Simulation summary

hybrid DFT (HSE06) predicts that In3AsSb2 in No. 164 (-0.8% uniaxial strain along [0001]) has a calculated band gap Eg of 0.0 eV.
hybrid DFT (HSE06) predicts that ordered CdSe0.125Te0.875 in No. 160 has a calculated band gap Eg of 1.3 eV.
hybrid DFT (HSE06) gives Ga2B2P3Sb in No. 160 a calculated band gap Eg of 1.3 eV.
DFT (r2SCAN) predicts that ordered Hf0.5Zr0.5O2 in No. 115 (-1.2% biaxial strain in the (001) plane) has a calculated band gap Eg of 4.9 eV.
hybrid DFT (HSE06) gives TaZrW2C4 in No. 10 a calculated band gap Eg of 0.0 eV.
HSE03+SOC predicts that TiRh2Al5 in No. 8 has a calculated band gap Eg of 0.0 eV.
hybrid DFT (HSE06) gives simple cubic bismuth in No. 221 a calculated band gap Eg of 0.0 eV. Measurements on Bi (phase not stated) find a band gap of 0.8 eV (monolayer, planar honeycomb bonded to SiC(0001), topologically nontrivial gap).
r2SCAN+D3(BJ) gives Hf4Ti2SiGe3 in No. 38 a calculated band gap Eg of 0.0 eV.
r2SCAN+rVV10 gives Mn6C2O in No. 136 a calculated band gap Eg of 0.0 eV.
hybrid DFT (HSE06) predicts that LaCuZnGe2 in No. 119 (on the lattice of SrCuZnGe2) has a calculated band gap Eg of 0.0 eV.
PBEsol+DMFT gives Ir3Ni3Cu in No. 8 a calculated band gap Eg of 0.0 eV.
hybrid DFT (HSE06) predicts that V5InC2 in No. 71 has a calculated band gap Eg of 0.0 eV.
DD-RSH-CAM predicts that cadmium metastannate in No. 148 (on the lattice of MgSnO3) has a calculated band gap Eg of 4.6 eV. In the lab, unstrained CdSnO3 (ilmenite, R-3) shows a band gap of 3.07 eV.
evGW0@PBEsol predicts that Mg4Nb2O9 in No. 176 has a calculated band gap Eg of 6.5 eV.
rVV10 predicts that C2H6Zn in P21/c has a calculated band gap Eg of 4.0 eV.
DFT (r2SCAN) predicts that Pd2Si3 in P63/mmc (on the lattice of Pd2Ge3) has a calculated band gap Eg of 0.0 eV.
WC gives VCrMnGe in No. 216 (-2.4% uniaxial strain along [110]) (remark: doubtful) a calculated band gap Eg of 0.0 eV.
HSE06+D3 predicts that Sn2PtS3Se3 in No. 156 (-1.6% biaxial strain in the (0001) plane) has a calculated band gap Eg of 1.1 eV.
WC predicts that Zr3Co2PdAl3 in No. 189 has a calculated band gap Eg of 0.0 eV.
M06-2X gives C7H5N3S6 in No. 2 a calculated band gap Eg of 3.7 eV.
mTASK predicts that Ti3Se4Te2 in No. 187 (on the lattice of Mo3Se4Te2) has a calculated band gap Eg of 0.0 eV.
DFT (r2SCAN) gives LiGaSnSe4 in I-4 a calculated band gap Eg of 1.9 eV.
r2SCAN+SOC gives ordered LaGe0.25Si0.75 in No. 25 (+1.5% biaxial strain in the (001) plane) a calculated band gap Eg of 0.0 eV.
hybrid DFT (HSE06) predicts that BaAg2SnSe3Te in No. 1 (-3% biaxial strain in the (001) plane, other dimensions held) has a calculated band gap Eg of 1.0 eV.
hybrid DFT (HSE06) predicts that AlIn2Sb3 in No. 44 (+2% uniaxial strain along [100], other dimensions held) has a calculated band gap Eg of 0.0 eV.
PBEsol+SOC predicts that NiAuPd3Al in No. 187 has a calculated band gap Eg of 0.0 eV.
rev-vdW-DF2 gives Hf2W2SSe7 in No. 156 a calculated band gap Eg of 0.0 eV.
DFT (PBEsol) predicts that La5AgS8 in No. 82 (+0.8% biaxial strain in the (100) plane) has a calculated band gap Eg of 1.4 eV.
hybrid DFT (HSE06) predicts that delafossite ScCuO2 in No. 166 (+4.5% biaxial strain in the (0001) plane, other dimensions held) has a calculated band gap Eg of 3.7 eV. Experimentally, unstrained ScCuO2 (3-layer polytype, R-3m) has an optical gap of 3.88 eV (powder, UV-vis absorption spectra).
M08-SO predicts that beryllium telluride in No. 216 (+1.2% uniaxial strain along [110]) has a calculated band gap Eg of 4.2 eV. When unstrained BeTe (F-43m) is measured, the band gap is 2.8 eV (indirect).
HSE12s gives V2Mn3CoSi2 in R3m (remark: doubtful) a calculated band gap Eg of 1.0 eV.
HSE06+D3 gives PtSeS in No. 6 (Pm order with 46% unlike pairs) a calculated band gap Eg of 1.0 eV.